Calculated properties

ScTi<sub>2</sub>N<sub>3</sub> [Immm, No. 71] by DFT (LDA) → N(E) within ~0.2 eV of E<sub>F</sub> 0.351 states/eV per atom
Ga<sub>4</sub>P<sub>3</sub>Sb [I-42m, No. 121] by GFN1-xTB (tight binding) → volume 23.8 Å³/atom
TiMo<sub>3</sub> [Immm, No. 71] by OFR2 → N(E) within ~0.2 eV of E<sub>F</sub> 0.649 states/eV per atom, average Fermi velocity 5.015 10⁵ m/s
SnGeSiO<sub>6</sub> [P312, No. 149], -4.5% (0001) biaxial strain, out-of-plane dimension fixed by optB88-vdW → computed lowest direct bandgap 3.448 eV
TiWPtAl<sub>3</sub> [Amm2, No. 38] by AM05 (remark: doubtful: it includes the strain energy of another functional's geometry) → E<sub>f</sub> -0.47 eV per atom
B<sub>4</sub>P<sub>2</sub>AsSb [P-4m2, No. 115] by PET-OMat-S (machine-learned potential) (remark: without LO-TO splitting) → highest Γ-point phonon frequency 729 1/cm
SrCaCdAsSb [Cmc2<sub>1</sub>, No. 36] by DFT-HSE06 → lattice parameter a 4.521 angstrom, length of lattice vector b 17.20 angstrom, lattice parameter c 7.631 angstrom, ρ 4.888 g/cm³, average nearest-neighbor distance ⟨d<sub>NN</sub>⟩ 2.886 angstrom, mean Sb–neighbor distance (8 nearest neighbors) 3.208 angstrom
MgSiSb2 [Cm] by optB88-vdW → N(E) within ~0.2 eV of E<sub>F</sub> 0.108 states/eV per atom
NiCo<sub>3</sub> [Pm-3m, No. 221] by DFT-r2SCAN → softest optical mode frequency at q = 0 (negative if unstable) 188.3 1/cm
Al<sub>2</sub>PSb [Pmc2<sub>1</sub>, No. 26] by DFT-PBEsol → computed electronic band gap 0.78 eV
Cs<sub>2</sub>SeS<sub>2</sub> [Cmc2<sub>1</sub>, No. 36] by DFT-r2SCAN → average electron effective mass 0.62 m0
chalcopyrite-type CuPN<sub>2</sub>, (110) biaxial strain, ε = -1.6% by PET-OMat-S+D3(BJ) (machine-learned potential) → E(ε) − E(0) 6.418 meV per atom, mean in-plane stress σ<sub>∥</sub> (positive = tensile) -6.793 GPa
CuHg2InTe4 [Cm] by DFT-r2SCAN → distance from mercury to the closest atom in its first coordination shell 2.770 angstrom, largest Hg–ligand distance in the first coordination shell 2.894 angstrom
ZrPdNiGa [F-43m, No. 216] by SevenNet-0 (machine-learned potential) → c<sub>11</sub> 131.9 GPa, c<sub>12</sub> 150.5 GPa, c<sub>44</sub> -23.55 GPa
Ba<sub>2</sub>MgTe<sub>2</sub>I<sub>2</sub> [I4/mmm, No. 139] by DFT-PBEsol (remark: without LO-TO splitting) → highest Γ-point phonon frequency 265 1/cm
OsBi<sub>2</sub> [Pnnm, No. 58] by SevenNet-l3i5 (machine-learned potential) → volume 24.4 Å³/atom
AuAlS<sub>2</sub> [R-3m, No. 166] by MN15-L → average electron effective mass 0.33 m0
ZrNb2Pt [P42/mmc] by DFT-PBEsol → c<sub>33</sub> 352.0 GPa, c<sub>44</sub> 67.33 GPa, polycrystalline Poisson's ratio ν (Hill average) 0.302, longitudinal sound velocity v<sub>l</sub> (polycrystalline) 5.346 km s⁻¹, transverse wave speed c<sub>T</sub> in a polycrystalline solid 2.848 km s⁻¹, θ<sub>D</sub>^el 363.5 K
PdPtH<sub>6</sub> [R-3, No. 148] by DFT-HSE06 (remark: without LO-TO splitting) → highest Γ-point phonon frequency 2109 1/cm
Sn2AsTe [R-3m] by DFT-HSE06 (remark: without LO-TO splitting) → highest Γ-point phonon frequency 140 1/cm
cinnabar (HgS), (10-10) biaxial strain, ε = -4.5% by r²SCAN+D4 → volume 23.3 Å³/atom; vs experiment: unstrained HgS (P3221): volume = 23.55 Å³/atom (diffraction)
MgLa<sub>2</sub> [P4/mmm, No. 123] by LDA (VWN) → N(E) within ~0.2 eV of E<sub>F</sub> 1.299 states/eV per atom
Sr<sub>3</sub>SSe<sub>2</sub> [P-3m1, No. 164] by MACE-MPA-0+D3(BJ) (machine-learned potential) → E<sub>f</sub> -2.20 eV per atom
Ca2PbCl6 [C2/m] by r²SCAN+rVV10 → mean distance d<sub>avg</sub> of the 3 nearest atoms from the Cl site 2.845 angstrom
Sr<sub>2</sub>NbO<sub>4</sub> [I4/mmm, No. 139], under 5 GPa by DFT-r2SCAN → volume 14.1 Å³/atom
HfAlSi [P-62m, No. 189] by PET-OMAD-S (machine-learned potential) → volume 16.2 Å³/atom
Sn<sub>5</sub>GeSi<sub>3</sub>C [Cm, No. 8], under 1 GPa by DFT-HSE06 → computed electronic band gap 0.00 eV
CdZnS<sub>2</sub> [P-4m2, No. 115], +0.8% [001] uniaxial strain by DSH → computed lowest direct bandgap 2.945 eV
TiAg<sub>2</sub> [I4/mmm, No. 139] by DFT-PBEsol → net magnetization 0.15 μB per atom
Au<sub>3</sub>TaTe<sub>4</sub> [P-43m, No. 215] by PET-OMat-S (machine-learned potential) → longitudinal sound velocity v<sub>l</sub> (polycrystalline) 2.136 km s⁻¹, transverse wave speed c<sub>T</sub> in a polycrystalline solid 1.223 km s⁻¹, θ<sub>D</sub>^el 126.9 K
La<sub>2</sub>VNiO<sub>6</sub> [R-3, No. 148] by PET-OMat-S (machine-learned potential) (remark: not the ground state; without LO-TO splitting) → highest Γ-point phonon frequency 660 1/cm
Na2LaBiS4 [P2/m], +0.5% uniaxial strain along [100] by PET-OMat-S (machine-learned potential) → volume 25.2 Å³/atom